{"formula": "anatase titania", "sg": "No. 141", "experiment": "volume 11.36 Å³/atom (diffraction)", "xc": "r2SCAN+D3(BJ)-ATM", "volume [Å3/atom]": 11.3}
{"formula": "trigonal HfTaNb2C2", "sg": "No. 156", "xc": "WC", "density of states within about 0.2 eV of the Fermi energy [states/eV per atom]": 0.680}
{"formula": "tetragonal ZrTiZnIn", "sg": "No. 99", "xc": "LDA", "E_form [eV atom⁻¹]": -0.29}
{"formula": "orthorhombic In5PAs4", "sg": "No. 44", "xc": "r²SCAN", "E_form [eV atom⁻¹]": -0.39}